Calculated properties

With r2SCAN, we obtain for AlLiSi2O6 [C2/c] an atomization energy per atom of 6.17 eV per atom.
Calculations on B20 CoSi [P213] with HSEsol yield a single-crystal elastic constant C33 of 457 GPa, a single-crystal elastic constant C44 of 147 GPa and a single-crystal elastic constant C66 of 147 GPa. Experimentally, it has a C44 of 118.5 GPa (single crystal, 6.5 K, sound velocities).
Calculations on NaInTe2 [I4/mcm] with vdW-DF-cx yield a volume of 30.4 Å³ per atom. As measured, NaInTe2 (I4/mcm) has a volume of 31.53 Å³/atom (diffraction).
Calculations on NaBaP3O9 [P212121] (on the r2SCAN structure) with DD-r²SCANH with spin-orbit coupling yield a calculated band gap of 10.08 eV.
Calculations on CeSi [Pnma] with revTPSS yield a local spin moment on Ce of 0.60 μB.
With r²SCAN+U, we obtain for orthorhombic bixbyite Mn2O3 a local spin moment on Mn of 3.43 μB. Experimentally, Mn2O3 (Pbca) has an ordered moment of 3.3 μB (for Mn, 2 K, neutron powder diffraction).
Calculations on rutile-type NiF2 with revPBE+D3 (remark: D3 may have made this false) yield a volume of 11.5 Å³ per atom. In experiments on it, the volume is 11.11 Å³/atom (diffraction).
Calculations on BiNaCs2Cl6 [Fm-3m] with HSE06+D3 yield a length of lattice vector a of 10.753 Å. Experiment gives it a = 10.839 Å (cubic double perovskite, single crystal, 300 K, X-ray diffraction).
With HLE17, we obtain for spinel Fe2GeO4 (DFT+U geometry obtained with the r2SCAN functional) a calculated minimum direct band gap of 0.99 eV. In the lab, it shows an optical gap of 2.3 eV (spinel, single crystal, approximate, optical absorption edge).
With PBE0, we obtain for FeDyO3 [Pnma] a volume of 11.2 Å³ per atom. Experiment gives FeDyO3 (Pnma) a volume of 11.31 Å³/atom (293 K, diffraction).
Calculations on CsCdInTe3 [C2/c] with B3LYP yield a ΔE_f of -0.85 eV per atom.
Calculations on CdK3B5O10 [P21/c] with rVV10 yield a length of lattice vector a of 7.527 Å, a b of 18.827 Å, a lattice constant c of 8.431 Å and a β of 120.23 °.
With vdW-DF3-opt2, we obtain for MoBr3 [Pmmn] a length of lattice vector a of 6.000 Å, a b of 11.324 Å and a lattice constant c of 6.549 Å. Experiment gives it a = 6.077, b = 11.442, c = 6.605 Å (X-ray diffraction, on the paper's own axes).
Calculations on demicheleite-(I) (BiSI) (at the r2SCAN+rVV10 geometry) with LC-ωPBE yield a calculated minimum direct band gap of 6.89 eV. Experiment gives BiSI (Pnma) a smallest direct gap of 1.63 eV (room-temperature photoluminescence peak).
With r²SCANh, we obtain for CuTlSe2 [I-42d] a length of lattice vector a of 5.864 Å and a lattice constant c of 11.842 Å. In the lab, it shows a = 5.844, c = 11.65 Å (chalcopyrite, L.T., 298 K).
With r²SCAN+rVV10, we obtain for SnVRh2 [I4/mmm] a local spin moment on V of 1.75 μB.